Computed values

[DFT-r2SCAN] VHfN2 (#187): N(E) within ~0.2 eV of EF = 0.439 states/eV per atom, Fermi-surface average of vF = 3.267 10⁵ m/s
[HSE06@PBE] (1 1 0) chalcopyrite GaAgS2 surface, 4.0 Å slab: ionization energy = 7.1 eV
[HSE06@PBE] Mo4SSe7 (Cm): calculated lowest direct bandgap = 1.756 eV
[DFT-PBEsol] Nb2Ti2CN3 (#139): N(E) within ~0.4 eV of EF = 0.404 states/eV per atom, mixing enthalpy with respect to P4/mmm TiNbN2 and P4/mmm TiNbC2 = -14.23 meV per atom
[MACE-MPA-0 (machine-learned potential)] TiMo3CN3 (P3m1): formation energy per atom = -0.5 eV atom⁻¹
[vdW-DF] B2 TiCo (Pm-3m), (110) surface, 8.4 Å film: N(E) within ~0.2 eV of EF = 0.864 states/eV per atom, spin polarization around the Fermi energy = 7.24 %, highest spin magnetic moment among all atomic sites = 0.342 μ_B
[MACE-MPA-0 (machine-learned potential)] (0001) alpha-Zr surface (#194), 10.2 Å slab: surface energy = 1.5 J/m2; vs measured: Zr (α (hcp), P63/mmc): mean surface energy = 1.9 J/m²
[PW91] BN (F-43m), (110) surface, 7.7 Å film: ionization energy = 6.6 eV
[PBE+D3(BJ)] 2H-TaS2, 2D sheet, 5 layers thick: E_vac − EF = 6.0 eV; vs measured: TaS2 (P63/mmc): work function = 5.6 eV
[PET-OMAD-S (machine-learned potential)] CsRbClBr (P4mm): volume = 34 Å3/atom
[PBE+D3(BJ)] SnSSe (#12), Nb_Sn (next to 2 S and 4 Se), 12.5% Nb doping: unit-cell parameter a = 13.34 Å, lattice constant b = 3.754 Å, lattice parameter c = 6.469 Å, average nearest-neighbor distance at the 6-coordinate dopant site = 2.571 Å, ΔV/V (per-atom volumes) = -1.388 %
[PET-OMat-S (machine-learned potential)] In3TeSeS (P3m1): volume = 27 Å3/atom
[HSE06@PBE] Ga2SeS, 2D sheet (remark: doubtful): electron affinity χ = 3.9 eV
[DFT-PBE] Li6SiWS8 (P-42m), neutral Li vacancy (site 2 of 3), 32-atom cell (remark: doubtful: the average over energy may be far from the value at the Fermi level itself, and can even change the other way): N(E) within ~0.4 eV of EF = 0.433 states/eV per atom
[r2SCAN+rVV10] (11-20) WC-type MoP surface, 9.6 Å slab (remark: doubtful: it includes the strain energy of another functional's geometry): surface energy = 2.9 J/m2
[WC] VTaC2 (R-3m): N(E) within ~0.4 eV of EF = 0.403 states/eV per atom
[DFT-PBEsol] ZnCdO2 (#156), Sn_Cd (site 2 of 2), 1 of 8 replaced: energy of substitution = -1.0 eV
[DFT-PBEsol] Al4CuPt (#123), Co_Cu, 1 of 4 replaced: energy of substitution = -0.4 eV
[PET-OMat-S (machine-learned potential)] HfCo2Si (P4/mmm), (110) surface, 5.9 Å film: surface energy = 1.4 J/m2
[DFT-PBE] Ta2HfC3 (#164), Ta_Hf^{0}, relative to the pure elements, supercell of 24 atoms: formation energy = 0.9 eV
[LAK] CSi7 (#115), B_Si (site 2 of 4), 1 of 28 replaced: N(E) within ~0.4 eV of EF = 0.101 states/eV per atom
[PET-OMat-S (machine-learned potential)] Co3S4 (#141), V_S^{0}, supercell size: 28 atoms, chemical potential limit: Co-rich: formation energy = 1.6 eV
[DFT-PBEsol] Ga2In5Al3As10 (#6): average distance between In and its 4 nearest neighbours = 2.612 Å, average distance between Al and its 4 nearest neighbours = 2.470 Å
[PET-OMat-S+D3(BJ) (machine-learned potential)] (11-20) Be2CaAs2 surface (#164), 3.9 Å slab: surface energy = 0.9 J/m2
[DFT-PBEsol] Mo2W3 (#139), H_i^{0}, supercell size: 25 atoms, chemical potential limit: W-rich: formation energy = 0.6 eV
[DFT-PBE] RuTiSr2O6 (#123), N_O (next to 2 Ru), 16.7% N doping: N(E) within ~0.4 eV of EF = 0.282 states/eV per atom
[DFT-PBE] (0001) CuAl2 surface (#164), 18.7 Å slab: E_vac − EF = 4.2 eV
[DFT-PBEsol] (0 1 0) PtCoGeSi surface (#26), 12.1 Å slab: E_vac − EF = 4.7 eV
[LAK] Zr2YLaO7 (#74): CBM effective mass = 0.86 m0
[PBE+D3(BJ)] rhombohedral Bi2Se3 (R-3m), sheet, 3 layers: cleaving energy = 0.4 J/m2
[PBEsol+U] cubic SrTiO3 (Pm-3m), neutral Ti-on-Sr antisite, 40-atom cell: net magnetic moment of the simulation cell (spin only) = 2 μ_B, highest spin magnetic moment among all atomic sites = 1.845 μ_B
[r2SCAN+D3(BJ)] Hf3Zr2S5Te5 (P3m1), Sc substituting for Zr (site 1 of 2), 16.7% Sc: N(E) within ~0.4 eV of EF = 0.166 states/eV per atom